Computed values

## AgScIr2O6 (space group R3)
DFT (r2SCAN) results
V/N: 11.8 Å^3/atom

## Li5V3O6F2 (space group Pmma)
r²SCAN+U results
V/N: 8.8 Å^3/atom

## cupric thiocyanate (space group P-1)
rev-vdW-DF2 results
V/N: 17.0 Å^3/atom
experiment: volume 17.25 Å³/atom (300 K, diffraction)

## Ca2OCl2 (space group R-3m)
r²SCAN+rVV10 results
V/N: 20.8 Å^3/atom

## Li9Be2As2O2Cl3 (space group I4/mmm)
SCAN results
V/N: 13.1 Å^3/atom

## ScAlNb2Te6 (space group P21/c)
r²SCAN+rVV10 results
V/N: 27.7 Å^3/atom

## MgBe5P4 (space group P2/m)
DFT (r2SCAN) results
V/N: 13.8 Å^3/atom

## ordered Sr0.4Ca0.6O (space group Immm)
DFT (r2SCAN) results
V/N: 15.1 Å^3/atom

## Sc2HfSi (space group P63/mmc)
DFT (r2SCAN) results
V/N: 20.4 Å^3/atom

## Cu2Ni7O12 (space group C2/m)
r²SCAN+U results
V/N: 10.0 Å^3/atom

## Fe9C2 (space group P321)
DFT (r2SCAN) results
V/N: 10.8 Å^3/atom

## MgInAsTe (space group Pmn21)
r²SCAN+rVV10 results
V/N: 30.5 Å^3/atom

## RuTa2O7 (space group P1)
r²SCAN+rVV10 results
V/N: 11.5 Å^3/atom

## Nb2Te5 (space group P2/m)
r²SCAN+rVV10 results
V/N: 28.4 Å^3/atom

## NiAl2ZrN4 (space group R3m)
DFT (r2SCAN) results
V/N: 10.7 Å^3/atom

## monazite-type calcium selenate
DFT (r2SCAN) results
V/N: 13.1 Å^3/atom

## ScTaO3S (space group P-1)
r²SCAN+rVV10 results
V/N: 13.9 Å^3/atom

## SrCuZnF7 (space group C2/c)
DFT (r2SCAN) results
V/N: 12.1 Å^3/atom

## LiNbFe2P2 (space group P21/m)
DFT (r2SCAN) results
V/N: 13.0 Å^3/atom

## Ta5Ge (space group P-4m2)
DFT (r2SCAN) results
V/N: 17.5 Å^3/atom

## iron(III) phosphate (space group P-1)
r²SCAN+U results
V/N: 12.5 Å^3/atom
experiment: FePO4 (P3121): volume 13.94 Å³/atom (diffraction)

## beryllium difluoride (space group P42/m)
r²SCAN0 results
V/N: 15.1 Å^3/atom
experiment: BeF2 (P6222): volume 12.43 Å³/atom (diffraction)

## Gd2IrO5 (space group Pnma)
DFT (r2SCAN) results
V/N: 14.1 Å^3/atom

## Ca3IrO6 (space group P21/c)
DFT (r2SCAN) results
V/N: 12.8 Å^3/atom